First-principles data

We ran r2SCAN+rVV10 on SmSI-type hafnium chloronitride and found that its calculated smallest direct gap including spin–orbit coupling (SOC) is 2.85 eV. As measured, HfNCl (R-3m) has a smallest direct gap of 4.0 eV (powder, optical spectroscopy).